DFT results

Within DFT (PBEsol), YGa2 [P6/mmm, hexagonal] is found to have an elastic modulus C13 of 45.71 GPa, an elastic modulus C33 of 97.78 GPa, an elastic modulus C44 of 62.70 GPa, a Hill-averaged Poisson ratio of 0.208, a polycrystalline P-wave velocity of 5.056 km/s and a S-wave velocity of the polycrystalline material of 3.071 km/s.
AgRu3 [I4/mmm, tetragonal] was studied in DFT (PBEsol), where its elastic modulus C13 equals 210.3 GPa, its elastic modulus C33 equals 393.2 GPa, its elastic modulus C44 equals 171.0 GPa, its unscreened plasma energy averaged over polarisation directions equals 6.220 eV, its in-plane Drude plasma frequency equals 7.037 eV and its ħω_p,c equals 4.125 eV.
ScInN2 [P3m1, trigonal] was studied in DFT (PBEsol), where its elastic modulus C13 equals 114.8 GPa, its elastic modulus C33 equals 111.7 GPa, its elastic modulus C44 equals 60.14 GPa, its Hill-averaged Poisson ratio equals 0.353, its polycrystalline P-wave velocity equals 5.852 km/s and its S-wave velocity of the polycrystalline material equals 2.790 km/s.
Within DFT (PBEsol), TaSiGe2 [R-3m] is found to have an elastic modulus C13 of 127.3 GPa, an elastic modulus C33 of 205.2 GPa, an elastic modulus C44 of 121.2 GPa, an unscreened plasma energy averaged over polarisation directions of 5.749 eV, an in-plane Drude plasma frequency of 5.773 eV and a ħω_p,c of 5.702 eV.
Within DFT (PBEsol), PtCuAl [P3m1, trigonal] is found to have an elastic modulus C13 of 125.4 GPa, an elastic modulus C33 of 311.6 GPa, an elastic modulus C44 of 61.47 GPa, an unscreened plasma energy averaged over polarisation directions of 7.003 eV, an in-plane Drude plasma frequency of 6.643 eV and a ħω_p,c of 7.674 eV.
Ru2Pt [P-3m1, trigonal] was studied in DFT (PBEsol), where its elastic modulus C13 equals 159.2 GPa, its elastic modulus C33 equals 582.2 GPa, its elastic modulus C44 equals 143.0 GPa, its unscreened plasma energy averaged over polarisation directions equals 8.061 eV, its in-plane Drude plasma frequency equals 8.861 eV and its ħω_p,c equals 6.157 eV.
YScGaN3 [P3m1, trigonal] (biaxial ε_∥ = -0.75%, (0001) plane) was studied in DFT (PBEsol), where its elastic modulus C13 equals 105.7 GPa, its elastic modulus C33 equals 395.7 GPa, its elastic modulus C44 equals 81.70 GPa, its energy difference ΔE with respect to the unstrained lattice equals 1.970 meV atom⁻¹, its avg. in-plane stress (+ = tension) equals -3.390 GPa and its Hill-averaged Poisson ratio equals 0.312.
ScGaN2 [R-3m, rhombohedral] was studied in DFT (PBEsol), where its elastic modulus C13 equals 103.8 GPa, its elastic modulus C33 equals 427.9 GPa, its elastic modulus C44 equals 83.40 GPa, its Hill-averaged Poisson ratio equals 0.295, its polycrystalline P-wave velocity equals 7.887 km/s and its S-wave velocity of the polycrystalline material equals 4.251 km/s.
Within DFT (PBEsol), Ca2AsBr [R-3m, rhombohedral] is found to have an elastic modulus C13 of 20.14 GPa, an elastic modulus C33 of 51.15 GPa, an elastic modulus C44 of 19.22 GPa, a Hill-averaged Poisson ratio of 0.248, a polycrystalline P-wave velocity of 4.216 km/s and a S-wave velocity of the polycrystalline material of 2.441 km/s.
ZrVB2 [P4/mmm, tetragonal] was studied in DFT (PBEsol), where its elastic modulus C13 equals 67.18 GPa, its elastic modulus C33 equals 449.7 GPa, its elastic modulus C44 equals 82.31 GPa, its unscreened plasma energy averaged over polarisation directions equals 5.834 eV, its in-plane Drude plasma frequency equals 5.779 eV and its ħω_p,c equals 5.944 eV.
Within DFT (PBEsol), GaYN2 [P-4m2] is found to have an elastic modulus C13 of 119.0 GPa, an elastic modulus C33 of 171.3 GPa, an elastic modulus C44 of 26.51 GPa, a Hill-averaged Poisson ratio of 0.390, a polycrystalline P-wave velocity of 5.797 km/s and a S-wave velocity of the polycrystalline material of 2.465 km/s.
tetragonal TaNi3 was studied in DFT (PBEsol), where its elastic modulus C13 equals 186.7 GPa, its elastic modulus C33 equals 358.9 GPa, its elastic modulus C44 equals 134.7 GPa, its unscreened plasma energy averaged over polarisation directions equals 4.283 eV, its in-plane Drude plasma frequency equals 4.492 eV and its ħω_p,c equals 3.833 eV.
Within DFT (PBEsol), In2AlN3 [P-3m1, trigonal] (+2.4% strain applied along the [0001] axis) is found to have an elastic modulus C13 of 75.29 GPa, an elastic modulus C33 of 406.8 GPa, an elastic modulus C44 of 96.11 GPa, an energy difference ΔE with respect to the unstrained lattice of 7.546 meV atom⁻¹, a σ_uniaxial (tensile > 0) of 9.120 GPa and a Hill-averaged Poisson ratio of 0.251.
Within DFT (r2SCAN), hexagonal nickel selenide is found to have an elastic modulus C13 of 90.76 GPa, an elastic modulus C33 of 174.8 GPa, an elastic modulus C44 of 19.74 GPa, an unscreened plasma energy averaged over polarisation directions of 4.993 eV, an in-plane Drude plasma frequency of 4.383 eV and a ħω_p,c of 6.032 eV.
Within DFT (PBEsol), TiHfCAs [P4/mmm, tetragonal] is found to have an elastic modulus C13 of 49.66 GPa, an elastic modulus C33 of 461.4 GPa, an elastic modulus C44 of 72.68 GPa, an unscreened plasma energy averaged over polarisation directions of 4.898 eV, an in-plane Drude plasma frequency of 4.656 eV and a ħω_p,c of 5.349 eV.
Within DFT (PBEsol), AlB2-type lutetium diboride [P6/mmm, hexagonal] is found to have an elastic modulus C13 of 81.89 GPa, an elastic modulus C33 of 364.6 GPa, an elastic modulus C44 of 189.1 GPa, a Hill-averaged Poisson ratio of 0.129, a polycrystalline P-wave velocity of 6.601 km/s and a S-wave velocity of the polycrystalline material of 4.307 km/s.
Within DFT (r2SCAN), TiNbSi [P3m1, trigonal] is found to have an elastic modulus C13 of 106.8 GPa, an elastic modulus C33 of 226.9 GPa, an elastic modulus C44 of 51.83 GPa, an unscreened plasma energy averaged over polarisation directions of 4.351 eV, an in-plane Drude plasma frequency of 4.674 eV and a ħω_p,c of 3.619 eV.
Within WC, KTiS2 [P-3m1] is found to have an elastic modulus C13 of 38.66 GPa, an elastic modulus C33 of 147.3 GPa, an elastic modulus C44 of 38.75 GPa, a Hill-averaged Poisson ratio of 0.254, a polycrystalline P-wave velocity of 6.164 km/s and a S-wave velocity of the polycrystalline material of 3.541 km/s.
Within DFT (r2SCAN), NbTa3 [P4/mmm, tetragonal] is found to have an elastic modulus C13 of 158.6 GPa, an elastic modulus C33 of 265.5 GPa, an elastic modulus C44 of 60.22 GPa, an unscreened plasma energy averaged over polarisation directions of 8.664 eV, an in-plane Drude plasma frequency of 8.605 eV and a ħω_p,c of 8.781 eV.
NiCuAl2 [P4/mmm, tetragonal] was studied in DFT (LDA), where its elastic modulus C13 equals 150.3 GPa, its elastic modulus C33 equals 209.0 GPa, its elastic modulus C44 equals 133.9 GPa, its Hill-averaged Poisson ratio equals 0.301, its polycrystalline P-wave velocity equals 6.713 km/s and its S-wave velocity of the polycrystalline material equals 3.581 km/s.
Within DFT (PBEsol), HfNbC2 [P-3m1] is found to have an elastic modulus C13 of 110.2 GPa, an elastic modulus C33 of 660.0 GPa, an elastic modulus C44 of 114.0 GPa, an unscreened plasma energy averaged over polarisation directions of 4.644 eV, an in-plane Drude plasma frequency of 4.863 eV and a ħω_p,c of 4.172 eV.
Within DFT (PBEsol), delta′-NbN [P63/mmc] is found to have an elastic modulus C13 of 179.9 GPa, an elastic modulus C33 of 668.8 GPa, an elastic modulus C44 of 212.8 GPa, a Hill-averaged Poisson ratio of 0.242, a polycrystalline P-wave velocity of 8.582 km/s and a S-wave velocity of the polycrystalline material of 5.004 km/s. As measured, NbN (hexagonal epsilon-NbN, P63/mmc) has a Poisson's ratio of 0.272 (ceramic, 300 K, ultrasonic interferometry), a longitudinal speed of sound of 8.77 km/s (ceramic, 300 K, ultrasonic interferometry) and a transverse speed of sound of 4.91 km/s (ceramic, 300 K, ultrasonic interferometry).
Within DFT (PBEsol), TaMoN2 [P-6m2, hexagonal] is found to have an elastic modulus C13 of 218.7 GPa, an elastic modulus C33 of 770.1 GPa, an elastic modulus C44 of 160.3 GPa, an unscreened plasma energy averaged over polarisation directions of 5.421 eV, an in-plane Drude plasma frequency of 5.266 eV and a ħω_p,c of 5.718 eV.
Within DFT (PBEsol), Al2ScInN4 [R-3m, rhombohedral] is found to have an elastic modulus C13 of 93.99 GPa, an elastic modulus C33 of 491.9 GPa, an elastic modulus C44 of 133.3 GPa, a Hill-averaged Poisson ratio of 0.229, a polycrystalline P-wave velocity of 8.709 km/s and a S-wave velocity of the polycrystalline material of 5.163 km/s.
Within DFT (r2SCAN), Hf2CO [P-3m1] is found to have an elastic modulus C13 of 109.0 GPa, an elastic modulus C33 of 408.5 GPa, an elastic modulus C44 of 87.43 GPa, an unscreened plasma energy averaged over polarisation directions of 3.025 eV, an in-plane Drude plasma frequency of 2.717 eV and a ħω_p,c of 3.562 eV.
Within DFT (PBEsol), anti-CdI2-type silver oxide is found to have an elastic modulus C13 of 125.8 GPa, an elastic modulus C33 of 217.9 GPa, an elastic modulus C44 of 40.58 GPa, a Hill-averaged Poisson ratio of 0.393, a polycrystalline P-wave velocity of 4.177 km/s and a S-wave velocity of the polycrystalline material of 1.753 km/s.
TaMo [P4/nmm] was studied in DFT (PBEsol), where its elastic modulus C13 equals 169.9 GPa, its elastic modulus C33 equals 375.3 GPa, its elastic modulus C44 equals 94.96 GPa, its Hill-averaged Poisson ratio equals 0.318, its polycrystalline P-wave velocity equals 5.221 km/s and its S-wave velocity of the polycrystalline material equals 2.699 km/s.
Within DFT (r2SCAN), IrRhPt2 [P3m1, trigonal] is found to have an elastic modulus C13 of 201.7 GPa, an elastic modulus C33 of 437.7 GPa, an elastic modulus C44 of 60.89 GPa, an unscreened plasma energy averaged over polarisation directions of 6.770 eV, an in-plane Drude plasma frequency of 7.424 eV and a ħω_p,c of 5.223 eV.
TiNbCN [P4/mmm] was studied in DFT (PBEsol), where its elastic modulus C13 equals 129.0 GPa, its elastic modulus C33 equals 699.7 GPa, its elastic modulus C44 equals 174.0 GPa, its Hill-averaged Poisson ratio equals 0.222, its polycrystalline P-wave velocity equals 9.323 km/s and its S-wave velocity of the polycrystalline material equals 5.575 km/s. Experimentally, TiNbCN (alloy, Fm-3m) has a Poisson's ratio of 0.22 (sound velocity).
γ-molybdenum monocarbide was studied in DFT (PBEsol), where its elastic modulus C13 equals 180.4 GPa, its elastic modulus C33 equals 897.5 GPa, its elastic modulus C44 equals 275.3 GPa, its Hill-averaged Poisson ratio equals 0.219, its polycrystalline P-wave velocity equals 9.014 km/s and its S-wave velocity of the polycrystalline material equals 5.405 km/s. In the lab, MoC (hexagonal) shows a Poisson's ratio of 0.204.
RuCuAl2 [P4/mmm] was studied in DFT (r2SCAN), where its elastic modulus C13 equals 121.6 GPa, its elastic modulus C33 equals 263.8 GPa, its elastic modulus C44 equals 113.6 GPa, its unscreened plasma energy averaged over polarisation directions equals 5.751 eV, its in-plane Drude plasma frequency equals 6.071 eV and its ħω_p,c equals 5.050 eV.
NaSbN2 [R-3m] was studied in DFT (PBEsol), where its elastic modulus C13 equals 28.47 GPa, its elastic modulus C33 equals 163.1 GPa, its elastic modulus C44 equals 42.10 GPa, its Hill-averaged Poisson ratio equals 0.221, its polycrystalline P-wave velocity equals 6.036 km/s and its S-wave velocity of the polycrystalline material equals 3.613 km/s.